Within HISS+SOC, Pb2SeTe (R-3m) (under biaxial strain of +3% in the (0001) plane) is found to have a V/N of 32 Å3/atom.
Within r2SCAN meta-GGA, ZnLaAg2 (R-3m) is found to have a V/N of 23 Å3/atom.
Within MACE-MPA-0 (machine-learned potential), Ga2SeTe2 (Imm2) (under biaxial strain of +3% in the (001) plane) is found to have a V/N of 31 Å3/atom.
Within DFT (PBEsol), Li2AgBiS4 (I-42m) is found to have a V/N of 22 Å3/atom.
Within LAK, InGaN2 (R-3m) (at 3 GPa) is found to have a V/N of 11 Å3/atom.
Within MACE-MPA-0 (machine-learned potential), Ta2Nb3 (Fmmm) is found to have a V/N of 18 Å3/atom.
KMgPCl6 (P312) was studied in r2SCAN meta-GGA, where its V/N equals 27 Å3/atom.
Within SCAN, SrPt3In2 (P6/mmm) is found to have a V/N of 20 Å3/atom.
Within PET-OMAD-S (machine-learned potential), Mg4Zn4S5Se3 (R3m) is found to have a V/N of 22 Å3/atom.
Within HSE06 hybrid DFT, HgCd3Te4 (Pmm2) is found to have a V/N of 35 Å3/atom.
Within HSE06 hybrid DFT, VTi2SiC4 (P3m1) is found to have a V/N of 12 Å3/atom.
Cd4SSeTe2 (R-3m) (external pressure of 1.5 GPa) was studied in DFT (PBEsol), where its V/N equals 23 Å3/atom.
Within PBEsol+U+D3(BJ), rhombohedral Ba2BiSbO6 is found to have a V/N of 15 Å3/atom. In experiments on Ba2BiSbO6 (R-3), the volume is 15.66 Å³/atom (diffraction).
Within DFT (PBEsol), LaRh2GaGe (I4mm) is found to have a V/N of 18 Å3/atom.
Within DFT-LDA, Ag4Si (Cmmm) is found to have a V/N of 17 Å3/atom.
hcp Ir (P6_3/mmc) was studied in PBEsol+SOC, where its V/N equals 14 Å3/atom. Experimentally, Ir (Fm-3m) has a volume of 14.15 Å³/atom (diffraction).